First-principles data

crystal; space group; case; expt.; theory; remark; result
hexagonal dinickel phosphide; -; -; -; r2SCAN+D3; -; net magnetization 0.0 μ_B/atom
CeVO4; I41/amd; -; -; r2SCAN+D3; -; "isotropic modulus of rigidity 37.8 GPa; E (polycrystalline average) 102 GPa; Poisson coefficient ν in the isotropic approximation 0.348; elastic modulus C11 204 GPa; elastic modulus C12 29.1 GPa; elastic modulus C13 69.4 GPa"
antifluorite potassium telluride; -; -; -; rVV10; -; ΔE_f -1.1 eV atom⁻¹
Mo4O15Y2; P21/c; -; volume 15.79 Å³/atom (293 K, diffraction); r2SCAN+rVV10; -; atomic volume 16 A^3/atom
Pb5Ge3O11 (lead germanate); P3; -; shear modulus 23.82 GPa (trigonal, single crystal, 298 K, Hill average of single-crystal constants, adiabatic, ultrasonic pulse), Poisson's ratio 0.248 (trigonal, single crystal, 298 K, Hill average of single-crystal constants, adiabatic, resonance), C11 68 GPa (298 K, ultrasonic), C12 25.2 GPa (298 K, ultrasonic pulse superposition), C13 18.9 GPa (298 K, ultrasonic); r2SCAN+rVV10; -; "isotropic modulus of rigidity 24.5 GPa; E (polycrystalline average) 61.3 GPa; Poisson coefficient ν in the isotropic approximation 0.250; elastic modulus C11 70.4 GPa; elastic modulus C12 25.0 GPa; elastic modulus C13 20.1 GPa"
pyrite-type platinum diantimonide; -; -; volume 22.28 Å³/atom (diffraction); PBE; -; atomic volume 23 A^3/atom
K2WO4 (potassium tungstate); C2/m; -; volume 18.36 Å³/atom (diffraction); PBE+U; -; atomic volume 19 A^3/atom
Ni2MnGa; Fm-3m; -; a = 5.823 Å (cubic austenite); r2SCAN; -; cell parameter a 5.769 Å
L21 InMnNi2; -; -; volume 13.96 Å³/atom (diffraction); LAK; -; atomic volume 15 A^3/atom
huntite-type gadolinium iron borate; -; -; -; PBE+D3; D3 may have made this false; "elastic modulus C33 191 GPa; elastic modulus C44 40.0 GPa; elastic modulus C66 60.3 GPa"
V4O7; P-1; -; volume 10.04 Å³/atom (diffraction); MS2; -; atomic volume 10 A^3/atom
Li2WO4 (lithium tungstate); R-3; -; volume 13.61 Å³/atom (diffraction); r2SCANh; -; atomic volume 13 A^3/atom
AlBeHO5Si; P21/c; -; volume 8.67 Å³/atom (diffraction); r2SCAN; -; atomic volume 9 A^3/atom
BrCdHgS; Cmmm; -; -; r2SCAN-L; -; ΔE_f -0.3 eV atom⁻¹
CdSiO3 (cadmium metasilicate); P21/c; -; formation enthalpy -1189 kJ/mol (monoclinic, 298 K); r2SCAN+D3; -; ΔE_f -2.4 eV atom⁻¹
rhombohedral Bi2Te3; R-3m; on the r2SCAN+rVV10 structure; band gap 0.15 eV (tellurobismuthite); evGW0; -; calculated energy band gap 0.9 eV
TiAu2; I4/mmm; -; volume 16.74 Å³/atom (diffraction); LAK; -; atomic volume 18 A^3/atom
KPb2Cl5 (potassium lead chloride); P21/c; -; -; RPBE; without LO-TO splitting; maximum zone-center phonon frequency (no LO-TO splitting) 211 1/cm
Fe2SnV; Fm-3m; -; -; r2SCAN+rVV10; -; ΔE_f 0.0 eV atom⁻¹
stannite-type copper cobalt tin sulfide; -; -; -; r2SCAN; -; Co spin moment 2.25 Bohr magnetons
thortveitite-type manganese pyrophosphate; C2/m; -; -; r2SCAN+U; -; ΔE_f -2.5 eV atom⁻¹
α-NiS; P63/mmc; -; NiS (millerite, R3m): cohesive energy 4.12 eV per atom; r2SCAN; -; cohesive energy (E_c) 4.27 eV atom⁻¹
CsInTe2; C2/c; -; volume 42.56 Å³/atom (293 K, diffraction); LAK; -; atomic volume 46 A^3/atom
KO6Te2Y; Pnma; -; -; PBE; -; ΔE_f -1.9 eV atom⁻¹